{"compound": "tetragonal HgLiFrSe₂(100) surface", "space_group": "I4̄m2, tetragonal", "system": "thickness t = 8.8 Å", "method": "PBEsol", "CBM depth below vacuum [eV]": 3.6}
{"compound": "Cd2ZnSeTe2", "space_group": "Cmc21", "system": "(100) surface, 13.2 Å film", "method": "HSE06", "CBM depth below vacuum [eV]": 3.7}
{"compound": "tetragonal MgLiBN₂(100) surface", "space_group": "I4̄m2, tetragonal", "system": "thickness t = 7.6 Å", "method": "HSE06", "CBM depth below vacuum [eV]": 1.9}
{"compound": "tetragonal HgFr₂F₂Cl₂(100) surface", "space_group": "I4/mmm, tetragonal", "system": "thickness t = 12.4 Å", "method": "HSE06", "CBM depth below vacuum [eV]": 2.8}
{"compound": "HfTeSe4", "space_group": "P2/m", "system": "sheet, 3 layers", "method": "vdW-DF2", "CBM depth below vacuum [eV]": 5.0}
{"compound": "rhombohedral Ba₄SSe₃(112̄0) surface", "space_group": "R3̄m, rhombohedral", "system": "thickness t = 6.9 Å", "method": "LDA", "CBM depth below vacuum [eV]": 2.3}
{"compound": "orthorhombic Ge₃O₄(010) surface", "space_group": "Pbam, orthorhombic", "system": "thickness t = 16.7 Å", "method": "r²SCAN", "CBM depth below vacuum [eV]": 3.9}
{"compound": "monoclinic HgRbF₂Br(010) surface", "space_group": "P2₁/m, monoclinic", "system": "thickness t = 4.8 Å", "method": "r²SCAN", "CBM depth below vacuum [eV]": 3.2}
{"compound": "orthorhombic stannous oxide(010) surface", "space_group": "P2₁2₁2₁, orthorhombic", "system": "thickness t = 8.2 Å", "method": "HSE06", "CBM depth below vacuum [eV]": 3.3, "expt.": "SnO (P4/nmm): electron affinity 3.8 eV (printed film about 4 nm thick, UPS)"}
{"compound": "K4CdBi2", "space_group": "R-3m", "system": "(11-20) surface, 15.2 Å film", "method": "r²SCAN", "CBM depth below vacuum [eV]": 2.6}
{"compound": "BaCdOS", "space_group": "P63mc", "system": "(11-20) surface, 6.3 Å film", "method": "HSE06", "CBM depth below vacuum [eV]": 2.2}
{"compound": "tetragonal zirconium orthogermanate(110) surface", "space_group": "I4₁/amd, tetragonal", "system": "thickness t = 11.9 Å", "method": "r²SCAN", "CBM depth below vacuum [eV]": 3.7}
{"compound": "orthorhombic strontium orthogermanate(010) surface", "space_group": "Fddd, orthorhombic", "system": "thickness t = 5.2 Å", "method": "HISS", "CBM depth below vacuum [eV]": 2.1}
{"compound": "HgZn2Se2Te", "space_group": "P3m1", "system": "(11-20) surface, 6.3 Å film", "method": "MS0", "CBM depth below vacuum [eV]": 4.1}
{"compound": "CdTe", "space_group": "Pbca", "system": "(110) surface, 9.0 Å film", "method": "r²SCAN", "CBM depth below vacuum [eV]": 4.1, "expt.": "CdTe (F-43m): electron affinity 4.28 eV"}
{"compound": "orthorhombic TaAgRb₂S₄(010) surface", "space_group": "Fddd, orthorhombic", "system": "thickness t = 10.1 Å", "method": "HSE06", "CBM depth below vacuum [eV]": 2.8}